Calculated properties

| formula | symmetry | case | method | remark | result | experiment |
|---|---|---|---|---|---|---|
| LiSiS2 | P2/m, No. 10 | - | r2SCAN's bands fitted to HSE06's (with spin-orbit coupling) | - | input bandgap (HSE06+SOC) 2.95 eV | - |
| DyTaO4 | P2/c | - | r2SCAN0 | - | ε_s 14.6 | static permittivity 19.9 (M'-type fergusonite, P2/a, ceramic, 300 K, infrared reflectivity fit) |
| InSn2S4 | Cmmm, No. 65 | - | r2SCAN | - | elastic shear modulus 27 GPa; Young's modulus E 69 GPa | - |
| ScSe | P63/mmc | (20-21) surface | r2SCAN | - | surface energy per unit area 0.94 J m⁻² | - |
| CaMo2O4 | Fd-3m, No. 227 | - | r2SCAN+U, with HSE06's ε∞ | - | ε_s 9.5 | - |
| AlGeTe | R-3m | - | HSE06 | - | calculated minimum direct band gap 1.26 eV; calculated band gap with SOC 1.19 eV | - |
| ZrTiN2 | R-3m, No. 166 | - | r2SCAN+DMFT at 600 K with no U on the anions, paramagnetic, from the conductivity under 0.5 eV | - | effective plasma frequency ω_p from the DMFT optical spectral weight below 0.5 eV 7.51 eV | - |
| Ag2HgGeTe2Se2 | C2, No. 5 | - | HSE06 | - | calculated minimum direct band gap 0.69 eV | - |
| CsPN2 | Cmce, No. 64 | temperature: 600, bands: hse06, carriers: holes, doping: 19 | perturbation theory (r2SCAN) | - | clamped-ion permittivity ε_∞ used for AMSET transport calculations 3.6 | - |
| Mg7Pd2Ga2 | C2/m | - | r2SCAN | - | density ρ 4.29 g/cm3; energy above the convex hull of competing phases 5 meV per atom; cohesive energy of the solid 2.73 eV atom⁻¹; total density of states (TDOS) at E_F 0.29 per eV per atom | - |
| Sr3CaN2Cl2 | Cm, No. 8 | (101)-oriented surface | r2SCAN | - | surface energy per unit area 0.50 J m⁻² | - |
| Hf4N3 | R-3m, No. 166 | spin-orbit: if heavy | Eliashberg theory (on r2SCAN's linear response, with PBEsol's spin-orbit correction) | - | intrinsic coherence length ξ_0 (r²SCAN, SOC-corrected where applicable) 160 nm; r2SCAN Fermi-surface spread of the superconducting gap Δ_k, including any spin-orbit correction 69 %; product λ⟨ω²⟩ of EPC constant and mean square phonon frequency in r2SCAN, with any SOC correction 810 meV² | - |
| Sc2Si2O7 | P21/m | - | r2SCAN | - | calculated band gap 5.12 eV | - |
| Sr2TmNbO6 | Imm2, No. 44 | - | r2SCAN | 4f moments left out | net spin moment 0.00 μ_B/atom | - |
| orthorhombic CaMoO3 | - | - | r2SCAN+U+rVV10 | - | maximum atomic magnetic moment μ_max 1.05 μB; ferromagnetic stabilization energy relative to the lowest competing magnetic order -41 meV per magnetic atom | - |
| NbOsB | Pbam, No. 55 | (010)-oriented surface | r2SCAN | - | surface energy per unit area 3.39 J m⁻² | - |
| Mg2Ga2TeS4 | P-3m1, No. 164 | - | Boltzmann equation in r2SCAN+rVV10 | - | r2SCAN BTE coherent share of κ_lat at 300 K 2.40 %; mean phonon Γ/ω at 300 K (r2SCAN BTE) 1.99 % | - |
| tin hexaselenohypodiphosphate | Pc, No. 7 | (010)-oriented surface | r2SCAN+rVV10 | - | surface energy per unit area 0.25 J m⁻² | - |
| orthorhombic perovskite sodium metaantimonate | - | - | HSE06 | - | calculated band gap 3.02 eV | NaSbO3 (ilmenite, R-3): band gap 3.6 eV |
| BeHgSi2Sb4 | I-4 | (110) surface | r2SCAN | may be polar | surface energy per unit area 0.58 J m⁻² | - |
| YZr3Ir2 | Fd-3m, No. 227 | - | r2SCAN | - | elastic shear modulus 29 GPa; Young's modulus E 79 GPa | - |
| Ba2Tl3Sn | P3m1, No. 156 | - | r2SCAN | - | bulk modulus 28 GPa | - |
| wurtzite beryllium monoxide | - | - | HSE06 | - | κ_L along the highest-κ_L direction (BTE, HSE06, 300 K) 390.34 W/m-K; increase in lattice thermal conductivity on isotopic purification at 300 K (HSE06) 1.9 % | - |
| hexagonal zinc monosulfide | - | - | HSEsol | - | optical dielectric constant 5.21; frequency of the softest optical mode at the Brillouin-zone center 72 cm-1; maximum zone-center phonon frequency with LO-TO splitting 354 cm-1 | ZnS (phase not stated): electronic permittivity 5.07 (300 K) |